compound, symmetry, theory, volume per atom [Å^3/atom], lab value
Sr2Au2Ga, C2/m, r2SCAN meta-GGA, 26, -
LiIrIn2, Fm-3m, r2SCAN meta-GGA, 17, volume 16.88 Å³/atom (diffraction)
monoclinic RbTl2CeCl6, "P2_1/c, #14", r2SCAN+U, 34, -
triclinic C18H26, "P-1, #2", r2SCAN+rVV10, 8, "volume 8.24 Å³/atom (100 K, diffraction)"
orthorhombic TaICl3, "Immm, #71", r2SCAN+rVV10, 28, -
orthorhombic Cu2SF, "Imma, #74", r2SCAN meta-GGA, 14, -
tetragonal W4Pt5Cu, "P4/mmm, #123", r2SCAN meta-GGA, 15, -
Ca4In2O, I41/amd, r2SCAN meta-GGA, 24, -
hexagonal Hf5CuSn3, "P6_3/mcm, #193", r2SCAN meta-GGA, 20, -
C4H18Ca2Cl4O8, P21/c, r2SCAN+rVV10, 10, "volume 10.97 Å³/atom (293 K, diffraction)"
SrMg3, Fm-3m, r2SCAN meta-GGA, 28, -
hexagonal Ta4AuZnC2, "P-6m2, #187", r2SCAN meta-GGA, 14, -
cubic Rb2AgPdF6, "Fm-3m, #225", r2SCAN meta-GGA, 16, -
rhombohedral Li2InNpO6, "R3, #146", r2SCAN meta-GGA, 12, -
trigonal CsCd2NpBr8, "P-3, #147", r2SCAN+rVV10, 35, -
K2NaSb, P63/mmc, r2SCAN+rVV10, 37, -
NaCu3F7, C2/c, r2SCAN meta-GGA, 12, volume 12.06 Å³/atom (diffraction)
orthorhombic Cr2MnAuN, "Pmm2, #25", r2SCAN meta-GGA, 13, -
rhombohedral Gd2Co7, "R-3m, #166", r2SCAN meta-GGA, 15, volume 14.70 Å³/atom (diffraction)
monoclinic C6H5N5, "Cc, #9", r2SCAN+rVV10, 9, "volume 9.66 Å³/atom (298 K, diffraction)"
Y2AuSi, P21/m, r2SCAN meta-GGA, 23, -
tetragonal BaRuInGa2, "P4/mmm, #123", r2SCAN meta-GGA, 24, -
Sc2V2O7, P-1, r2SCAN+U, 13, -
orthorhombic Sr2AlSi3, "Imm2, #44", r2SCAN meta-GGA, 23, -
tetragonal Ba2Zn7Ga, "P-4m2, #115", r2SCAN meta-GGA, 22, -
tetragonal Ca8As5S, "I-4, #82", r2SCAN+rVV10, 25, -
cubic V6MnGe, "Pm-3, #200", r2SCAN meta-GGA, 13, -
tetragonal MnPd7Te2, "I4/mmm, #139", r2SCAN meta-GGA, 18, -
Ba2PtRhN2, Pmmm, r2SCAN meta-GGA, 21, -
triclinic MgV2(PO4)2(OH)2, "P-1, #2", r2SCAN+U, 10, -
tetragonal YTaRh2, "P4/mmm, #123", r2SCAN meta-GGA, 18, -
Y8NiPd2, C2/m, r2SCAN meta-GGA, 26, -